{"compound": "TaS₂", "system": "2D form", "method": "PBEsol", "lattice constant a [Å]": 3.299, "mean distance to the nearest neighbour [Å]": 2.462, "height between the outermost atoms [Å]": 3.120}
{"compound": "K2TaNbO6", "space_group": "R3m", "method": "LDA", "calculated smallest direct gap [eV]": 2.182}
{"compound": "LiOH", "space_group": "R3m", "system": "-3% uniaxial strain along [0001]", "method": "PBE", "calculated band gap [eV]": 4.66}
{"compound": "rock-salt YSb", "space_group": "Fm-3m", "method": "CHGNet 0.3.0 (machine-learned potential)", "bulk modulus [GPa]": 53, "observed": "bulk modulus = 58 GPa (synchrotron powder X-ray diffraction under pressure)"}
{"compound": "Co₄ZnGe₃", "space_group": "R3, #146", "method": "optB88-vdW", "remark": "doubtful: it includes the strain energy of another functional's geometry", "energy of formation [eV/atom]": -0.12}
{"compound": "chalcopyrite CuAlSe2", "space_group": "I-42d", "system": "-1.5% biaxial strain in the (001) plane", "method": "PBEsol", "remark": "doubtful", "static permittivity": 10.1, "observed": "unstrained CuAlSe2 (I-42d): static permittivity = 8.28 (in the basal plane, polarised infrared reflectivity)"}
{"compound": "MoSn4S10", "space_group": "P-3m1", "system": "at 2 GPa", "method": "rVV10", "remark": "doubtful: the average over energy may be far from the value at the Fermi level itself, and can even change the other way", "density of states within about 0.4 eV of the Fermi level [states/eV per atom]": 0.215}
{"compound": "ordered Bi₂S₁.₅Te₁.₅", "space_group": "R3m, #160", "system": "under biaxial strain of -0.5% in the (0001) plane", "method": "MACE-MPA-0+D3(BJ) (machine-learned potential)", "energy relative to the unstrained cell [meV/atom]": 0.304, "mean in-plane stress, positive in tension [GPa]": -0.338}
{"compound": "Li₂PdAu", "space_group": "Fm-3m, #225", "method": "LDA (VWN)", "density of states within about 0.2 eV of the Fermi level [states/eV per atom]": 0.217, "mean Fermi velocity [10⁵ m/s]": 10.86}
{"compound": "bromargyrite (AgBr)", "system": "P21/m before relaxation", "method": "r2SCAN+D3(BJ)+SOC", "volume [Å³/atom]": 23.6, "observed": "volume = 24.04 Å³/atom (diffraction)"}
{"compound": "Mg6AuPd", "space_group": "P4/mmm", "method": "EAM (force field)", "lowest optical phonon at the zone centre (negative if imaginary) [cm⁻¹]": 70.75}
{"compound": "Cd4HfSnO8", "space_group": "P2/m", "system": "+1% biaxial strain in the (010) plane, other dimensions held", "method": "PBE", "hole mass (harmonic mean over directions) [m_e]": 1.726, "energy relative to the unstrained cell [meV/atom]": 2.118, "mean in-plane stress, positive in tension [GPa]": 2.787}
{"compound": "PbZnSe₂", "space_group": "P3m1, #156", "method": "rev-vdW-DF2", "hole mass (harmonic mean over directions) [m_e]": 0.454}
{"compound": "hcp Cu", "system": "uniaxial ε_[11-20] = +3%, ε_⊥ = 0", "method": "GFN1-xTB (tight binding)", "lowest optical phonon at the zone centre (negative if imaginary) [cm⁻¹]": 62.11}
{"compound": "PbCdSnTe₄", "space_group": "R3m, #160", "method": "rev-vdW-DF2", "volume [Å³/atom]": 31.4}
{"compound": "Ni₄ZnO₅", "space_group": "Immm, #71", "system": "under biaxial strain of -1.5% in the (001) plane", "method": "PBEsol", "remark": "doubtful", "net moment [μB/atom]": 0.46}